DFT results

| compound | symmetry | system | functional | remark | result | observed |
|---|---|---|---|---|---|---|
| triclinic Cs2Ta(O2)F5 | No. 1 | - | r²SCAN | - | density 5.04 g/cm³; energy above competing phases 62 meV/atom; cohesive energy 4.89 eV/atom | - |
| carobbiite (KF) | - | - | r²SCAN | - | volume 18.9 Å³/atom | volume 19.11 Å³/atom (diffraction) |
| FeOsO4 | P312 | - | r²SCAN+U | - | density 8.34 g/cm³; states at Fermi level 0.10 per eV per atom | - |
| orthorhombic Na2SiO3 | No. 36 | no spin | r²SCAN | - | volume 12.7 Å³/atom | Na2SiO3 (Cmc21): volume 12.58 Å³/atom (diffraction) |
| cubic Li4MgTe3 | No. 215 | - | r²SCAN+rVV10 | - | volume 28.4 Å³/atom | - |
| monoclinic Cs3InH6 | No. 12 | - | r²SCAN | - | volume 22.0 Å³/atom | - |
| orthorhombic GeF2 | No. 19 | compare: mixture | PBE against the same mixture | - | energy in PBE above the mixture of its competing phases -53 meV per atom | - |
| tetragonal MnFeF4 | No. 109 | - | r²SCAN+U | - | density 4.06 g/cm³; energy above competing phases 4 meV/atom | - |
| RuOF3 | C2 | - | r²SCAN | - | density 4.68 g/cm³; energy above competing phases -20 meV/atom; cohesive energy 4.06 eV/atom | - |
| monoclinic Tl2MoO4 | No. 5 | - | GGA-PBE | - | volume 21.3 Å³/atom | Tl2MoO4 (P-3m1): volume 19.68 Å³/atom (350 K, diffraction) |
| cubic NaMn3Ti4O12 | No. 204 | - | r²SCAN | - | largest atomic moment 3.72 μB; size of the spin polarisation at Fermi level 30 % | - |
| orthorhombic CsHgSbS3 | No. 36 | - | r²SCAN+rVV10 | - | magnetic moment 0.00 μB/atom | - |
| ThRhSi | I41md | - | r²SCAN | - | density 9.64 g/cm³; energy above competing phases 17 meV/atom; cohesive energy 6.38 eV/atom; states at Fermi level 0.67 per eV per atom | - |
| Li2Ca2Mg15 | R-3m | - | r²SCAN | - | formation energy -0.02 eV/atom | - |
| orthorhombic RhCuSi | No. 62 | - | r²SCAN | - | magnetic moment 0.00 μB/atom | - |
| tetragonal EuNiSi | No. 109 | - | r²SCAN | - | largest atomic moment 6.66 μB; magnetisation 0.00 T; size of the spin polarisation at Fermi level 0.0 %; lead of parallel spins over the best other order -9 meV per magnetic atom | - |
| monoclinic EuSO4 | No. 14 | - | r²SCAN | - | formation energy -2.36 eV/atom | - |
| bcc Ta | - | - | GGA-PBE | - | formation energy 0.00 eV/atom | - |
| VFe5Ga2 | I41/amd | - | GGA-PBE | - | density 8.41 g/cm³; energy above competing phases 66 meV/atom; cohesive energy 4.55 eV/atom; states at Fermi level 0.88 per eV per atom | - |
| cubic HeK2SiF6 | No. 225 | - | HSE | - | calculated least direct gap 10.39 eV | - |
| monoclinic KIr(PO4)2 | No. 12 | - | r²SCAN | - | volume 13.8 Å³/atom | - |
| orthorhombic UCrC2 | No. 62 | - | r²SCAN | the crystal is unstable | energy given off in reacting with ice 3.06 eV per molecule | - |
| rhombohedral Sc2Be2C2O | No. 166 | - | r²SCAN | - | density 3.62 g/cm³; cohesive energy 6.19 eV/atom | - |
| hexagonal AcMg3P3 | No. 194 | - | r²SCAN | - | magnetic moment 0.00 μB/atom | - |
| Mn2RuPt3Zn2 | P4/mmm | - | r²SCAN | - | largest atomic moment 4.03 μB; magnetisation 0.00 T; size of the spin polarisation at Fermi level 0.0 %; lead of parallel spins over the best other order -76.5 meV per magnetic atom | - |
| monoclinic V2SIBr | No. 10 | - | r²SCAN+rVV10 | - | calculated band gap 1.69 eV | - |
| rhombohedral perovskite HgTiO3 | No. 161 | - | GGA-PBE | - | shear modulus 44 GPa; Young's modulus 118 GPa | - |
| orthorhombic K5Th2F13 | No. 38 | - | r²SCAN | - | density 4.62 g/cm³; energy above competing phases 16 meV/atom; cohesive energy 5.16 eV/atom | - |
| trigonal Rb3LaF6 | No. 164 | - | r²SCAN | - | density 4.09 g/cm³; energy above competing phases 50 meV/atom; cohesive energy 4.65 eV/atom | - |
| tetragonal PbMnTc2O6 | No. 105 | - | r²SCAN+U | - | density 7.82 g/cm³ | - |
| triclinic Cs2BeCrCl6 | No. 2 | - | r²SCAN+rVV10 | - | formation energy -1.96 eV/atom | - |
| trigonal K2AuBi | No. 164 | - | HSE | - | calculated band gap 0.00 eV | - |